Computed values

formula	symmetry	system	method	remark	result	expt.
RuAgF₆	P3̄1c, no. 163	at 10 GPa	PBEsol	doubtful: the gap is so narrow that the bands may be inverted	hole eff. mass (directional harmonic avg.) 3.408 mₑ	-
Re2Ag	Fmmm	-	PBEsol	-	near-Fermi-level density of states (DOS, window half-width ≈ 0.2 eV) 0.623 states/eV per atom; mean magnitude of the group velocity on the Fermi surface 6.639 10⁵ m/s	-
Nb₂MoO₈	Cmm2, no. 35	biaxial ε∥ = +1%, (001) plane	MGGAC	-	average electron effective mass 2.43 mₑ	-
SiCl₃	R3̄, no. 148	strained +1.5% in shear between [11̄00] and [112̄0]	rev-vdW-DF2	doubtful	hole eff. mass (directional harmonic avg.) 2.383 mₑ	-
Ge₂SnTe₄	C2/m, no. 12	-	LAK	-	calculated band-gap energy 0.0 eV	-
AuCuO	P2₁/m, no. 11	biaxial ε∥ = -1%, (100) plane	HSE06	-	calculated minimum vertical band gap 1.469 eV	-
Cr2TaMoC4	Pmm2	Pmm2 order with 44% unlike pairs	TM	-	near-Fermi-level density of states (DOS, window half-width ≈ 0.4 eV) 0.494 states/eV per atom	-
phosphorus	R3̄m, no. 166	initially C2/m	PBEsol+D3(BJ)	doubtful: it includes the strain energy of another functional's geometry	relative total energy (R3̄m phase taken as zero) 0.03 meV per atom	-
Cs₂Rb₂Mg₄Sb₃As	I4mm, no. 107	-	HSE06	-	θD from elastic constants 183.6 K	-
Ti₅Al₁₁	P4mm, no. 99	-	PET-OMAD-S (machine-learned potential)	-	formation energy per atom -0.4 eV atom⁻¹	-
ordered Hf₀.₇₅Zr₀.₂₅Fe	I4/mmm, no. 139	ordered I4/mmm structure with 50% unlike-atom pairs	LAK	-	near-Fermi-level density of states (DOS, window half-width ≈ 0.4 eV) 0.239 states/eV per atom	-
ZrS2	Fd-3m	-	MS-PBEl	-	formation energy per atom -1.6 eV atom⁻¹	ZrS2 (P-3m1): formation enthalpy -573 kJ/mol (powder, assessed value from the OECD NEA thermochemical review)
Pb₄MnSe₄Te	I4̄, no. 82	-	HSE06	-	formation energy per atom -0.6 eV atom⁻¹	-
La₆Pt₂Au	P3̄1m, no. 162	-	PBEsol	-	formation energy per atom -0.5 eV atom⁻¹	-
In₄SnSb₂Se	C2, no. 5	-	PBEsol	-	configurational energy (I4̄2m ordering taken as zero) 8.626 meV per atom	-
Zr₃CrAl₂C₂	P3m1, no. 156	-	SevenNet-0 (machine-learned potential)	-	volume 16 Å^3/atom	-